Calculated properties

A (10-10)-oriented film of Ru-Al compound RuAl2 (approximately 15 Å thick, {211} in cubic notation, with germanium replacing the outermost aluminum) was studied in PBE, where its work function equals 4.51 eV. Measurements on Cu (Fm-3m) find a work function of 4.5 eV (photoelectric). Within PBEsol, a (0001)-oriented surface of 4H-copper (space group P63/mmc) (6.2 Å thick film) (remark: doubtful: the k-mesh, or the interpolation on it, may be too coarse) is found to have a work function of 4.88 eV. A (010)-oriented surface of Ti3CN2 (space group Cmmm) (12.7 Å thick film) was studied in r2SCAN, where its work function equals 3.34 eV. Within PBE, a (10-10) film of MgIn5 (about 10 Å thick ({11-20} on the underlying hexagonal axes), with Ag for the outermost In) is found to have a work function of 3.93 eV. Within PBEsol, the (100) surface of RuIrNiSi6 (space group Imm2) (3.9 Å film) is found to have a work function of 4.77 eV. Within PBE, a (001) film of Ru (about 10 Å thick) is found to have a work function of 4.83 eV. In the lab, TaN (phase not stated) shows a work function of 4.3 eV (film, approximate, gate metal). Within PBE, a (11-20)-oriented surface of θ-tantalum nitride (8.9 Å thick film) is found to have a work function of 4.45 eV. A (001) film of ZrPt (about 8 Å thick, with Si for the outermost Pt) was studied in PBE, where its work function equals 3.89 eV. As measured, C (graphene monolayer, P63/mmc) has a work function of 4.4 eV (monolayer, UPS). A sheet of C (space group R-3m) (2 layers) was studied in LDA (remark: doubtful), where its work function equals 4.49 eV. Within PBE, a (110)-oriented surface of XA-type Cr2CoAl (4.0 Å thick film) (remark: doubtful) is found to have a work function of 4.47 eV. A (110) film of Zr2PtCu (about 9 Å thick, with Au for the outermost Cu) was studied in PBE, where its work function equals 3.75 eV. A sheet of Hf2Sn2Se5S3 was studied in PBEsol, where its work function equals 6.07 eV.